- orthorhombic In6P5As [C222, #21]: PET-OMat-S (machine-learned potential) GH 30.41 GPa, VRH Young's modulus 77.33 GPa
- monoclinic ordered SnS1.5Se0.5 [Cm, #8], nanosheet, N = 4 layers: optB86b-vdW (remark: doubtful) CBM depth below vacuum 5.27 eV
- SrCo2P2 [I4/mmm], (101) surface, 3.5 Å film: PBEsol mean NN distance 2.309 angstrom, z_max − z_min of the slab's atomic positions 2.399 angstrom, separation of the closest pair of atoms 2.120 angstrom
- anatase TiO2 (110) [I4_1/amd, #141], film thickness 4.0 Å: LDA+U ionisation energy 6.12 eV; vs measured: TiO2 (anatase, I41/amd): ionisation energy = 7.3 eV (valence band maximum relative to vacuum)
- orthorhombic AuSn4 (110) [Ccce, #68], film thickness 11.4 Å: PBE+D3 theoretical VBM–CBM gap 0.00 eV
- trigonal ScIn4GaN6 [P3m1, #156], Sn(In) center (site 2 of 4), 1/12 substitution: LDA substitutional energy 0.27 eV
- orthorhombic Y2Sc3N5 (010) [Immm, #71], film thickness 9.3 Å: PBEsol CBM depth below vacuum 3.27 eV
- NbAs2 [C2/m], (100) surface, 4.1 Å film: PBEsol (remark: doubtful: it includes the strain energy of another functional's geometry) surface energy per unit area 1.26 J/m2
- diamond cubic Si [Fd-3m, #227], neutral V(Si) center, 32 atoms per supercell: PBEsol (remark: doubtful: the moment doesn't fit the electron count, so bands are partly filled on this k-mesh) theoretical E_gap (HOMO-LUMO) 0.000 eV
- rutile GeO2: HSEsol theoretical VBM–CBM gap 3.36 eV; vs measured: band gap = 4.68 eV (rutile, 10 K, optical absorption)
- Ge2SeTe [P21/m], sheet, 2 layers: rev-vdW-DF2 mean NN distance 2.681 angstrom, out-of-plane distance between the outermost atoms 20.57 angstrom
- rhombohedral PbSnSSe [R3m, #160]: LDA bulk modulus B 62 GPa
- 3R-NbS2, nanosheet, 1 monolayer: PBE+D3(BJ) cleavage energy 0.55 J/m2
- monoclinic ordered Cd0.4Hg0.6Se0.4Te0.6 [Cm, #8], neutral F(i) center, 30-atom simulation cell, with respect to the elemental phases: r2SCAN (remark: doubtful: it includes the strain energy of another functional's geometry) formation energy -2.20 eV
- AlSb [F-43m], (110) surface, 8.7 Å film: SCAN (remark: doubtful: it includes the strain energy of another functional's geometry) surface energy per unit area 0.68 J/m2
- quartz (SiO2) [P3_221, #154], (0001) surface plane, film thickness 9.1 Å: PBE+D3(BJ) CBM depth below vacuum 4.56 eV; vs measured: SiO2 (phase not stated): electron affinity = 0.9 eV